First-principles data

Crystal; Symmetry; System; Method; Remark; Result; lab value
Sn2PI; No. 26; -; rev-vdW-DF2; -; V/N 31.2 A^3/atom; -
Sc3Ga2AlN6; Cm; +1.6% biaxial strain in the (100) plane, other dimensions held; r2SCAN; -; "ε∞ (isotropic average) 5.917; direction-averaged n(0) 2.432"; -
Zn3SSe2; P3m1; +0.5% uniaxial strain along [1-100]; LDA; -; CBM effective mass 0.11 m_e; -
WMoS3Se; No. 156; -3% strain applied along the [0001] axis; HSE06@PBE; -; calculated energy gap 1.03 eV; -
sinoite (disilicon dinitride oxide); -; at 10 GPa; PBE; -; "d_max from N to its first coordination shell 1.717 Å; (V − V0)/V0 -8.465 %"; -
WReO6; -; 2D sheet; PBEsol; without LO-TO splitting; highest-frequency Γ mode without LO–TO splitting 1051 1/cm; -
ordered Si0.5Ge2.5N4; No. 6; +1.5% equibiaxial strain in (001); PBEsol; -; V/N 12.2 A^3/atom; -
TaTe2; R-3m; -1.5% uniaxial strain along [11-20]; LDA; without LO-TO splitting; highest-frequency Γ mode without LO–TO splitting 221 1/cm; -
HfZr2Nb2N5; No. 160; at 16 GPa; r²SCAN+SOC; -; density of electronic states g(E) within roughly 0.2 eV on either side of the Fermi level 0.321 states/eV per atom; -
TiNiSi2; No. 31; -; PBE; -; density of electronic states g(E) within roughly 0.2 eV on either side of the Fermi level 0.359 states/eV per atom; -
Ge2BiGaSe5; No. 156; -; revTPSS; doubtful: it includes the strain energy of another functional's geometry; enthalpy of formation -0.32 eV per atom; -
silver(I) carbonate (Ag2CO3); No. 11; applied [100]–[010] shear of +3.6%; rSCAN; -; calculated smallest valence-to-conduction band gap at the same k-point 1.476 eV; -
Cd2MnS2Se; No. 156; -; SevenNet-l3i5 (machine-learned potential); not the ground state; lowest optical-branch frequency at the BZ center (negative for an imaginary mode) 30.71 1/cm; -
ordered Sn0.5Si0.5O2; No. 109; -; mBJ; -; calculated energy gap 3.83 eV; -
RuCo2PtAl4; No. 65; -1.5% equibiaxial strain in (001); PBEsol; -; "a-axis lattice constant 5.695 Å; lattice parameter b 11.34 Å; lattice constant c 3.046 Å; crystal density 8.816 g/cc; average nearest-neighbor distance 2.499 Å; shortest Ru nearest-neighbour distance 2.539 Å"; -
NbW5; No. 65; at 12 GPa; PET-MAD-S 1.6 (machine-learned potential); -; V/N 15.4 A^3/atom; -
InGa2AlSb4; Pmm2; at 4 GPa; r2SCAN; without LO-TO splitting; highest-frequency Γ mode without LO–TO splitting 348 1/cm; -
CeTi2Ga2Sb; No. 99; -; PBE; -; "near-EF spin polarization 49.44 %; largest atomic spin magnetic moment 0.617 Bohr magnetons"; -
Fe2PtNi; Cmmm; -1% uniaxial strain along [001]; PBE; -; net magnetic moment μ 1.61 μB per atom; -
ordered Ge0.5Si0.5O2; No. 18; -; revPBE+D3(BJ); -; calculated smallest valence-to-conduction band gap at the same k-point 2.926 eV; -
forsterite (Mg2SiO4); Pnma; at 4.5 GPa; PBE; -; calculated energy gap 5.00 eV; Mg2SiO4 (forsterite, Pnma) at ambient pressure: band gap 8.8 eV
aluminium phosphide (AlP); -; 2D sheet; r2SCAN; -; electron affinity 2.74 eV; -
Ti3PdSi4; No. 6; +2% equibiaxial strain in (001); LAK; -; density of electronic states g(E) within roughly 0.2 eV on either side of the Fermi level 0.562 states/eV per atom; -
wurtzite zinc(II) selenide; -; -; PBE+D3(BJ); -; "C33 120.8 GPa; C44 22.00 GPa; Poisson's ratio (Hill) 0.315; longitudinal wave velocity of the polycrystalline aggregate 4.333 km/s; polycrystalline transverse sound velocity 2.250 km/s; Debye temperature from elastic constants 264.2 K"; "ZnSe (F-43m): longitudinal speed of sound 4.27 km/s (298 K), transverse speed of sound 2.46 km/s, Debye temperature 289 K (calorimetric, low-temperature heat capacity); ZnSe (zinc blende, F-43m): Poisson's ratio 0.28"
AgMgN; No. 194; -; r2SCAN; -; V/N 14.2 A^3/atom; -
CaSe2; No. 139; -; PET-OMAD-S+D3(BJ) (machine-learned potential); -; V/N 23.3 A^3/atom; -
SnSi3; P3m1; -; PET-MAD-S 1.6 (machine-learned potential); -; enthalpy of formation 0.15 eV per atom; -
SrAl2HfO6; P4/mmm; at 10 GPa; HSE06@PBE; -; calculated energy gap 4.00 eV; -
ordered Pt2Ge0.25Si0.75; No. 10; +1% equibiaxial strain in (001); PBEsol; -; "a-axis lattice constant 4.143 Å; lattice parameter b 5.628 Å; lattice constant c 8.120 Å; crystal density 15.11 g/cc; average nearest-neighbor distance 2.454 Å; shortest Si nearest-neighbour distance 2.431 Å"; -
Ba2LiAlO4; No. 123; -; PBEsol; -; V/N 14.8 A^3/atom; -
Ti2GeO6; C2; -; LDA; doubtful: it includes the strain energy of another functional's geometry; enthalpy of formation -2.73 eV per atom; -
Pb3HfNb2O9; Cmmm; -3% biaxial strain in the (001) plane; WC; -; V/N 13.0 A^3/atom; -